hexagonal perovskite Ba5Nb4O15 | r²SCAN+rVV10 | volume 14.2 Å³ per atom [observed: volume = 14.28 Å³/atom (298 K, diffraction)]
diamond (carbon), substitutional Mn | r²SCAN, against HSE06's band edges | defect donor level below the conduction band edge 3.70 eV | acceptor ionisation energy (EA − EV) 3.13 eV | min(ET − EV, EC − ET) for the deepest defect level 2.17 eV
BiSc15Mo8O48 (space group Fmm2) | HSEsol | volume 11.5 Å³ per atom
CuMg2InSe4(11-1) surface (space group Cm) | DFT (r2SCAN) | surface energy 0.43 J/m²
KMgSb (space group P4/nmm) | the study of doping limits (r²SCAN, against HSE06's band edges) | n-type dopability limit below the conduction-band minimum (CBM) -0.12 eV | p-type pinning level E_pin − E_VBM -0.59 eV | lesser of the p-type doping limit above EV and the n-type doping limit below EC -0.59 eV
HfZr4N(20-1) surface (space group C2/c), slab: large | BEEF-vdW, on RPBE's structures | ΔE_CO* (BEEF-vdW) -3.09 eV
LiMgPd2(111) surface (space group Fm-3m) | DFT (r2SCAN) | surface energy 1.38 J/m²
Rb2Mn2C12O12·2H2O (space group P21/c) | DFT (r2SCAN) | site magnetic moment (max.) 4.16 μ_B | net magnetization 0.00 T | energy by which FM order is favored over the best competing order -4 meV per magnetic atom